With r2SCAN+U, we obtain for BaF6V in C2/m an atomic volume of 14.1 Å^3/atom. Calculations on Ce2K3PrS6 in C2/m with r2SCAN+rVV10 yield an atomic volume of 27.9 Å^3/atom. With DFT-r2SCAN, we obtain for F10PbRa4 in R-3m an atomic volume of 20.8 Å^3/atom. With DFT-r2SCAN, we obtain for CNi2RhZn in P4/mmm an atomic volume of 11.2 Å^3/atom. Calculations on MgNaO2Rb in C2/c with DFT-r2SCAN yield an atomic volume of 15.8 Å^3/atom. With r2SCAN+rVV10, we obtain for Cs7P4Ta in Pmn21 an atomic volume of 37.7 Å^3/atom. With DFT-r2SCAN, we obtain for Ca2IrGa6 in C2/m an atomic volume of 18.6 Å^3/atom. With DFT-r2SCAN, we obtain for Ca2Mg5N2P3 in I4/mmm an atomic volume of 16.7 Å^3/atom. Calculations on C5H6MnN8 in Fdd2 with r2SCAN+rVV10 yield an atomic volume of 10.7 Å^3/atom. In experiments on it, the volume is 11.26 Å³/atom (103 K, diffraction). Calculations on Ir2Sc3Si4 in C2/m with DFT-r2SCAN yield an atomic volume of 16.5 Å^3/atom. With DFT-r2SCAN, we obtain for Ca3Pt4Y2 in P21/c an atomic volume of 23.1 Å^3/atom. Calculations on Ba3Ce2ThAs6 in C2/m with r2SCAN+rVV10 yield an atomic volume of 31.0 Å^3/atom.